Calculated properties

Titanium replacing indium (site 1 of 3) in ordered In0.75Al0.25N [P3m1, No. 156] (1 of 12 replaced) was studied in DFT-PBEsol, where its lattice parameter a equals 3.414 Å, its lattice constant c equals 11.15 Å, its avg. dopant–NN distance (4 neighbors) equals 1.944 Å and its per-atom volume change ΔV/V_0 equals -0.936 %.
Within hybrid DFT (HSE06), a sheet of vanadium molybdenum oxide V2MoO8 (remark: doubtful) is found to have an E_vac − E_CBM of 6.99 eV.
Within DFT-PBEsol, monoclinic WP2(100) (thickness t = 3.7 Å) is found to have a calculated E_g of 0.00 eV. In the lab, bulk WP2 (Cmc21) shows a band gap of 0 eV (a metal, no gap).
hexagonal GeSb4Te7 was studied in HSE06@PBE, where its calculated widest gap in the density of states around E_F equals 0.547 eV and its calculated highest occupied to lowest unoccupied eigenvalue gap equals 0.547 eV. As measured, GeSb4Te7 (amorphous) has an optical gap of 0.5 eV (film, optical transmission).
Within DFT-PBEsol, nitrogen replacing oxygen (site 1 of 3) in potassium lanthanum tantalum oxide KLaTa2O6 [Cmmm, No. 65] (1 of 18 replaced) is found to have a lattice parameter a of 5.684 Å, a unit-cell parameter b of 5.680 Å, a lattice constant c of 8.017 Å, an avg. dopant–NN distance (2 neighbors) of 1.944 Å and a per-atom volume change ΔV/V_0 of 0.040 %.
Cu4SO [P-43m, No. 215] was studied in DFT-PBE, where its hole effective mass m_h* harmonically averaged over directions equals 0.440 m_e, its G_H equals 4.33 GPa, its isotropic Young's modulus in the Voigt–Reuss–Hill (VRH) scheme equals 12.76 GPa, its single-crystal elastic constant C11 equals 93.53 GPa, its single-crystal elastic constant C12 equals 81.64 GPa and its single-crystal elastic constant C44 equals 3.49 GPa.
A neutral W interstitial in NbWS4 [P-6m2] (24-atom cell, from the pure elements) was studied in DFT-PBE (remark: doubtful: it includes the strain energy of another functional's geometry), where its ΔE_f equals 0.53 eV.
intermetallic CoCu2Au3In6 [P2/m, No. 10] was studied in DFT (LDA) (remark: doubtful: it includes the strain energy of another functional's geometry), where its excess enthalpy over a mechanical mixture of Cmmm CoAuIn2 and Cmmm CuAuIn2 equals -23.11 meV atom⁻¹.
Within DFT-PBEsol, boron replacing carbon (site 3 of 5) in SiC [P3m1, No. 156] (1 of 20 replaced) (remark: doubtful) is found to have an energy of substitution of 2.11 eV.
A sheet of WMoS2Se2 [Cm] (5 layers) was studied in r2SCAN+D3(BJ) (remark: doubtful), where its electron effective mass m* equals 0.50 m_e.
Within DFT (r2SCAN), the indium scandium oxide InScO3 [R3c, No. 161] is found to have an average volume per atom of 12.2 Å³ per atom.
Within DFT (LDA), molybdenum replacing manganese in manganese aluminum lead germanide Mn2Al2PbGe [P4mm, No. 99] (12.5% Mo substitution) is found to have a mean density of states in a window of roughly ±0.4 eV centred on E_F of 0.615 states/eV per atom, a spin polarisation near the Fermi level of -28.71 %, a net spin magnetic moment per cell of 13.95 μB and a largest single-site spin moment (m_max) of 1.992 μB.
Within DFT (LDA), 4H hexagonal Ag(0001) (thickness t = 7.0 Å) (remark: doubtful: the k-mesh, or the interpolation on it, may be too coarse) is found to have an electron work function of 4.97 eV. When Ag (phase not stated) is measured, the work function is 4.3 eV (average of many determinations).
Within optB88-vdW, sulfur replacing iodine in KCsHI [P4mm, No. 99] (1 of 8 replaced) is found to have a calculated widest gap in the density of states around E_F of 3.343 eV and a calculated highest occupied to lowest unoccupied eigenvalue gap of 0.000 eV.
Ta2Si [I4/mcm] was studied in DFT-PBE, where its mean density of states in a window of roughly ±0.4 eV centred on E_F equals 0.585 states/eV per atom.
Within DFT-PBE, neutral antisite scandium on the platinum sublattice in intermetallic CaScPt4 [F-43m, No. 216] (24-atom host supercell) is found to have a mean density of states in a window of roughly ±0.4 eV centred on E_F of 0.617 states/eV per atom.
Within DFT-PBEsol, Cd4HgSe5 [Imm2] is found to have an average volume per atom of 28.4 Å³ per atom.
A neutral tantalum-site vacancy in silver tantalum sulfide AgTaS3 [Cmcm, No. 63] (30-atom supercell, elemental reference states) was studied in PET-MAD-S 1.6 (machine-learned potential), where its ΔE_f equals 5.72 eV.
Within hybrid DFT (HSE06), a sheet of Sn2S3Se [Pm] (3 layers) (remark: doubtful) is found to have a VBM depth below vacuum of 6.73 eV.
Within DFT (r2SCAN), a sheet of WSSe [P-3m1, No. 164] (thickness 1 layer) (remark: doubtful) is found to have an electron effective mass m* of 0.35 m_e.
Within PET-OMat-S (machine-learned potential), ordered PtGe0.5Si0.5(010) [P2_1/m, No. 11] (thickness t = 3.6 Å) is found to have a surface formation energy of 0.81 J/m^2.
Within SevenNet-0 (machine-learned potential), the tin cadmium telluride SnCdTe2 [R-3m, No. 166] is found to have a formation energy of -0.33 eV/atom.
Within DFT-PBEsol, SnGe2SiO8 [Pm] is found to have an average high-frequency dielectric constant of 4.255 and a n_avg (long-wavelength limit, mean over directions) of 2.063.
TiSiO4(100) [Pmn2_1, No. 31] (thickness t = 4.2 Å) was studied in DFT-PBE, where its VBM depth below vacuum equals 6.61 eV.
Within DFT-PBE, tantalum replacing rhenium in cubic ReO3 [Pm-3m, No. 221] (12.5% Ta substitution) is found to have a lattice parameter a of 3.810 Å, an avg. dopant–NN distance (6 neighbors) of 1.954 Å and a per-atom volume change ΔV/V_0 of 1.218 %.
Fe3Co [P4/mmm] was studied in DFT-PBEsol, where its mean density of states in a window of roughly ±0.4 eV centred on E_F equals 0.736 states/eV per atom, its spin polarisation near the Fermi level equals 4.60 % and its largest single-site spin moment (m_max) equals 2.517 μB.
A sheet of ReSSe [P-3m1, No. 164] (2L) was studied in DFT (LDA), where its electron work function equals 4.49 eV.
Si-I was studied in DFT (LDA), where its average volume per atom equals 20.0 Å³ per atom. Experimentally, Si (Fd-3m) has a volume of 20.02 Å³/atom (298 K, diffraction).
ordered InP0.5As0.5 [P3m1, No. 156] was studied in PET-OMAD-S+D3(BJ) (machine-learned potential), where its K_0 equals 64 GPa.
rock-salt ZnSe was studied in optB88-vdW, where its highest Gamma-point phonon wavenumber of the calculated cell equals 159.3 cm-1.
Within rev-vdW-DF2, the molybdenum rhenium sulfide MoReS4 [Pm, No. 6] is found to have an average volume per atom of 17.8 Å³ per atom.
The (001) surface plane of barium iridium oxide Ba2IrO4 [I4/mmm, No. 139] (thickness t = 13.1 Å) was studied in DFT (r2SCAN), where its electron work function equals 2.05 eV.